Calculated properties

crystal, space group, system, experiment, method, remark, result
Fe3 Pt1(0001) surface, P6₃/mmc, 10.6 Å film, -, DFT-PBEsol, -, density of states within about 0.2 eV of the Fermi level 1.207 states/eV per atom; largest spin moment on one atom 2.832 μB
lacunar spinel V₄GeSe₈(001) surface, F4̄3m, 15.1 Å film, -, PET-OMat-S (machine-learned potential), -, surface energy 0.19 J/m2
Pt1 Si2 Zr2(100) surface, Immm, 7.6 Å film, -, DFT (LDA), -, density of states within about 0.2 eV of the Fermi level 0.777 states/eV per atom
Mg2 Se1 Te1, I4̄2d, -, -, optB86b-vdW, doubtful: it includes the strain energy of another functional's geometry, formation energy -1.07 eV/atom
Cu2CoBr4, I-42m, "(101) surface, 4.9 Å film", -, GW (G0W0 from r2SCAN), -, calculated band gap 3.60 eV
B2 Co1 Mn2, Cmmm, "substitutional Ni impurity at the Co site, 1 in 6", -, DFT (r2SCAN), -, density of states within about 0.4 eV of the Fermi level 0.398 states/eV per atom; spin polarisation near the Fermi level 18.38 %; net spin moment of the cell 41.75 μB; largest spin moment on one atom 2.873 μB
CdSbP, C2, "(100) surface, 4.4 Å film", -, hybrid DFT (HSE06), -, mean distance to the nearest neighbour 2.479 Å; distance between the film's outermost nuclei 3.489 Å; shortest distance between two atoms 2.203 Å
Mg3 Rh1 Sc4(110) surface, P4/mmm, 11.5 Å film, -, DFT (r2SCAN), "doubtful: the cells may be in different spin or electronic states, so their differences needn't come from the stated change", work function 3.52 eV
C1 Mn2 Zn1, R3̄m, -, -, PET-OMat-S (machine-learned potential), -, volume 11.2 Å³/atom
Al2 Cr1 Ir1(110) surface, Fm3̄m, 6.4 Å film, -, PBEsol+DMFT, -, largest lasting moment of a d shell in the paramagnet 3.893 μB; largest instantaneous moment of a d shell 4.048 μB
C2 Ru1 U2(001) surface, I4/mmm, 18.5 Å film, -, PET-OMat-S (machine-learned potential), -, surface energy 1.81 J/m2
PbSeO4, P21/c, -, "band gap = 4.3 eV (powder, diffuse reflectance)", HISS+SOC, -, calculated smallest direct gap 5.566 eV
fct CoPt, -, "substitutional Na impurity at the Co site, 1 in 16", -, DFT (r2SCAN), doubtful: it includes the strain energy of another functional's geometry, substitution energy 0.77 eV
Cu1 In1 S3 Sn1, Ama2, -, -, DFT-PBEsol, -, formation energy -0.41 eV/atom
Al5 In1(110) surface, P4/mmm, 10.4 Å film, -, r2SCAN+rVV10, -, calculated band gap 0.00 eV
N7 Ti6 Zr1, R3̄m, -, -, MACE-MPA-0 (machine-learned potential), -, formation energy -1.75 eV/atom